Calculated properties

[MACE-MPA-0 (machine-learned potential)] yttrium orthoniobate (YNbO4) (No. 115): volume = 11.8 Å³ per atom [measured: YNbO4 (C2/c): volume = 12.36 Å³/atom (diffraction)]
[r2SCAN] Al2B3N3P2 (No. 8), at 5 GPa: volume = 9.9 Å³ per atom
[PBEsol] potassium metastannate (K2SnO3) (No. 62), +1.5% biaxial strain in the (100) plane: volume = 17.7 Å³ per atom [measured: unstrained K2SnO3 (Pnma): volume = 17.66 Å³/atom (diffraction)]
[PBEsol] HfW3C2N2 (No. 25): volume = 10.6 Å³ per atom